formula & space group & system & expt. & theory & result \\
\hline
trigonal CsAu$_{3}$Te$_{2}$ & P$\bar{3}$m1 & - & - & GW (G0W0@PBE) & calculated energy band gap 2.71 eV \\
rhombohedral MgSiO$_{3}$ & R$\bar{3}$c & - & MgSiO3 (enstatite, Pbca): thermal conductivity 4.34 W/(m K) (293 K) & PET-MAD-S 1.6 (machine-learned potential) & lowest ω$_{opt}$(Γ) (< 0 if imaginary) 125.9 1/cm; Tr(κ$_{L}$)/3 at room temperature 8.891 W m-1 K-1; lattice contribution to the thermal conductivity normal to the c axis at room temperature 9.054 W m-1 K-1; c-axis phonon thermal conductivity κ$_{ph}$ at room temperature 8.563 W m-1 K-1; directionally averaged lattice thermal conductivity at room temperature without isotope scattering 8.964 W m-1 K-1 \\
zinc-blende AlP & - & +1% uniaxial strain along [111] & unstrained AlP (F-43m): band gap 2.5 eV (4 K, excitonic edge of the indirect gap) & DFT-LDA & calculated energy band gap 1.44 eV \\
trigonal Zr$_{2}$TaC$_{3}$ & P$\bar{3}$m1 & - & - & GGA-PBEsol & room-temperature resistivity 19.1 μΩ cm \\
PdNiSi4 & R-3m & - & - & PET-OMat-S (machine-learned potential) & heat of formation -0.26 eV/atom \\
cubic InP & F$\bar{4}$3m & -0.75% uniaxial strain along [001] & unstrained InP (cubic (-43m), F-43m): band gap 1.35 eV & GLLB-SC & calculated energy band gap 1.44 eV \\
trigonal ordered GaP$_{0.5}$As$_{0.5}$ & P3m1 & - & - & GFN1-xTB (tight binding) & atomic volume 23.2 Å^3/atom \\
cubic HfPdPb & F$\bar{4}$3m & - & - & GW (G0W0@PBE) & calculated energy band gap 0.59 eV \\